Simulation summary

D022 Pd3Ta (I4/mmm), +1.2% [100] uniaxial strain
functional: r2SCAN
volume: 15.2 Å³/atom
expt.: unstrained Pd3Ta (I4/mmm): volume 15.01 Å³/atom (diffraction)

Cu4NiTa (F-43m)
functional: PBEsol+SOC
density of states within about 0.4 eV of the Fermi level: 0.492 states/eV per atom